[DFT-PBEsol] Mn2Fe3Co7 intermetallic (Fmmm) (remark: doubtful): magnetic moment = 0.70 μB/atom
[DFT-PBE] Y2VN2O2 (P-6m2), at 2.5 GPa: magnetic moment = 0.10 μB/atom
[PBE+U] BaMnGe3O9 (P-6c2): magnetic moment = 0.00 μB/atom
[DFT-PBE] SrFe2HfO6 (strontium iron hafnium oxide) (R3), +3% (0001) biaxial strain: magnetic moment = 0.00 μB/atom
[DFT-PBE] VTe2 (vanadium telluride), freestanding sheet, lattice parameters set to WTe2 values: magnetic moment = 0.33 μB/atom
[DFT-PBEsol] KFeO2 (potassium iron oxide) (Fd-3m) (remark: not the ground state): magnetic moment = 0.70 μB/atom
[optB86b-vdW] RuCoH3 (ruthenium cobalt hydride) (Cmcm), lattice parameters set to ZrCoH3 values: magnetic moment = 0.46 μB/atom
[DFT (LDA)] LaMn2Ge2 (lanthanum manganese germanide) (I4/mmm), -3% (001) biaxial strain: magnetic moment = 0.66 μB/atom [observed: unstrained LaMn2Ge2 (ThCr2Si2 type, I4/mmm): saturation moment per atom = 0.6 μB (powder, 4.2 K, at 20 kOe, Faraday method)]
[DFT-PBEsol] MnFePtNi9 (P4mm), +3% shear strain between [001] and [110]: magnetic moment = 0.98 μB/atom
[DFT-r2SCAN] BiNiTiO5 (bismuth nickel titanium oxide) (P-1): magnetic moment = 0.12 μB/atom
[DFT-PBEsol] ilmenite NiTiO3 (R-3): magnetic moment = 0.40 μB/atom [observed: saturation moment per atom = 0.446 μB (in a saturating field, 1.5 K, pulsed-field magnetisation)]
[PBE+U] MgNi2O3 (magnesium nickel oxide) (P-3m1), -3% (0001) biaxial strain: magnetic moment = 0.67 μB/atom
[DFT-PBEsol] MnFePd3Ni3 (P-4m2), -0.8% biaxial strain in the (100) plane: magnetic moment = 1.21 μB/atom
[DFT-r2SCAN] dhcp Co (P63/mmc): magnetic moment = 1.78 μB/atom [observed: Co (phase not stated): saturation moment per atom = 1.72 μB (at absolute zero)]
[DFT-PBEsol] VNbO4 (vanadium niobium oxide) (Cmmm), FM: magnetic moment = 0.30 μB/atom
[DFT (LDA)] Fe3CoMnNi intermetallic (P4mm), sheared by +3.6% between the [001] and [110] axes (remark: doubtful): magnetic moment = 0.54 μB/atom